- CoRu3 in P63/mmc: revTPSS ΔEf 0.07 eV atom⁻¹
- Ca₃Ta₆O₁₁ in P3̄m1: r2SCAN+rVV10 mean atomic volume 13.1 Å³ per atom
- Tb₂Ti₂O₅S₂ in I4/mmm: hybrid DFT (HSE06) electronic dielectric constant 5.61, min ω_opt(Γ) 63 1/cm, highest Γ-point phonon frequency including LO–TO splitting 1055 1/cm
- Ba3Ge6O9N4 in P3, gap: HSE06, wavelength: 589, thickness: 500: r2SCAN with independent particles and HSE06's gap, at 589 nm n at 589 nm (for ħω < direct Eg) 1.86, birefringence at 589 nm (if below the direct band gap) 0.011
- As₃O₃S in R3̄: DFT (r2SCAN) total magnetic moment per atom 0.00 Bohr magnetons per atom
- LuBiTe₃ in R3m: Boltzmann equation in r2SCAN+rVV10 relative coherence contribution to the lattice thermal conductivity at 300 K (BTE, r2SCAN) 2.00 %, ratio of the largest to the smallest principal lattice thermal conductivity at 300 K in r2SCAN with van der Waals interactions 3.19, lowest directional κL at 300 K (r2SCAN, phonon BTE) 0.90 W m⁻¹ K⁻¹, average frequency-normalised phonon broadening at 300 K from r2SCAN including dispersion interactions 1.5 %, average lattice thermal conductivity at 300 K from the Boltzmann transport equation with r2SCAN 2.21 W m⁻¹ K⁻¹
- CuP₃O₉(021) in P2₁2₁2₁: r2SCAN+U VBM depth below vacuum 8.48 eV
- SrPtGe₂ in Immm: DFT (r2SCAN) bulk modulus K 90 GPa
- Cu2MoO5 in C2/m: hybrid DFT (HSE06) (remark: with a line 85% as strong at 789 cm⁻¹) frequency ω of the mode with the highest IR intensity at the HSE06 level 917 1/cm
- coesite (silicon dioxide) in C2/c, (010)-oriented surface: r2SCAN+rVV10 surface energy σ 1.67 J m⁻² [measured: SiO2 (amorphous): mean surface energy 0.26 J/m² (296 K, total surface energy (enthalpy), heat of solution)]
- Hg₅Ga₂S₈ in I4̄m2: r2SCAN+rVV10 shear modulus of elasticity 17 GPa, Young modulus 47 GPa
- AgNO3 in R3c: DFT (r2SCAN) total magnetic moment per atom 0.00 Bohr magnetons per atom
- ScTaRu2 in Fm-3m, (110) surface: DFT-PBEsol work function φ 4.32 eV
- MnTi₂S₆ in P3̄m1: DFT (r2SCAN) mean atomic volume 19.9 Å³ per atom
- Zr₆RhBi₂ in P6̄2m: Eliashberg theory (on r2SCAN's linear response, with PBEsol's spin-orbit correction) r2SCAN electronic specific heat coefficient γ, including any spin-orbit correction 18.33 mJ/(mol K²), Tc (anisotropic Eliashberg, r2SCAN, any SOC correction included) 0.5 K, electron-phonon mass enhancement parameter λ 0.43, superconducting transition temperature from isotropic Eliashberg theory 0.4 K, r2SCAN London penetration depth λL in the clean limit, including any SOC correction 72 nm, coherence length ξ of the defect-free superconductor 888.3 nm
- CoAl₂O₄ (cobalt aluminum oxide) in Fd3̄m: hybrid DFT (HSE06) calculated smallest direct band-gap energy Eg,dir 5.20 eV, volumetric mass density 4.43 g cm⁻³, E_hull (compound itself excluded from the hull) -60 meV per atom [measured: density 4.37 g/cm³ (cubic); CoAl2O4 (Fd-3m): band gap 3.9 eV (powder, nanostructure, diffuse reflectance)]
- ZnBe3Te4 in P-43m: DD-RSH-CAM with spin-orbit coupling calculated excess of the smallest direct bandgap over the fundamental bandgap at the DD-RSH-CAM level 0.00 eV
- NaV3O7 in Pmmn: r2SCAN+U ΔEf -2.40 eV atom⁻¹
- Lu₃Pd₄ in R3̄: r2SCAN, intrinsic part, bands filled at 300 K r²SCAN intrinsic SHC for a spin current polarized along its flow direction 64 ħ/e S/cm, spin Hall conductivity (r2SCAN) 299 ħ/e S/cm
- Na₂AsTe₂ in P2₁2₁2₁: r2SCAN+rVV10 shear modulus of elasticity 11 GPa, Young modulus 27 GPa
- Ta₅Ge₃(310) in I4/mcm: DFT (r2SCAN) work function φ 4.45 eV
- fcc platinum: linear response in PBEsol electron-phonon mass enhancement parameter λ 0.49 [measured: electron–phonon coupling constant 0.6 (empirical, from tunnelling, Tc and specific heat)]
- Cu₂SiTe₃ in Cc: hybrid DFT (HSE06) total magnetic moment per atom 0.00 Bohr magnetons per atom
- Na₂HgSnSe₄ in I4̄: a photodiode's simulation (drift-diffusion, with HSE06's gap and AMSET on r2SCAN's bands) saturation current density J_sat 3043.6 A/cm²